[vdW-DF-cx] ErSeI in Pmmn: formation enthalpy = -1.67 eV atom⁻¹
[r2SCAN+rVV10] LaBaTlBr₆ in P-6: formation enthalpy = -2.10 eV atom⁻¹
[r2SCAN] Hg₄Mg₆Sr₅P₁₀ in C2/m: formation enthalpy = -0.90 eV atom⁻¹
[r2SCAN+D3] BiIBr₂ in C2/m: formation enthalpy = -0.68 eV atom⁻¹
[r2SCAN] ZrBe2P2 in P-3m1: formation enthalpy = -0.69 eV atom⁻¹
[r2SCAN+rVV10] Hg3ZrTe2Br6 in R-3m, no spin: formation enthalpy = -0.92 eV atom⁻¹
[r2SCAN+rVV10] CsNa2PS4 in I-42m: formation enthalpy = -1.10 eV atom⁻¹
[vdW-DF3-opt2] alpha-MoTe₂: formation enthalpy = -0.26 eV atom⁻¹ [measured: MoTe2 (P21/m): formation enthalpy = -84 kJ/mol (powder, 298.15 K, quoted from O'Hare and Hope)]
[r2SCAN+D4] SbOBr in Pmn2₁: formation enthalpy = -1.10 eV atom⁻¹
[r2SCAN] tetragonal TaAgO₃: formation enthalpy = -2.23 eV atom⁻¹
[r2SCAN+rVV10] Sn₄CdTe₅ in P3m1: formation enthalpy = -0.32 eV atom⁻¹
[r2SCAN] OsO2Cl in Cmcm: formation enthalpy = -0.88 eV atom⁻¹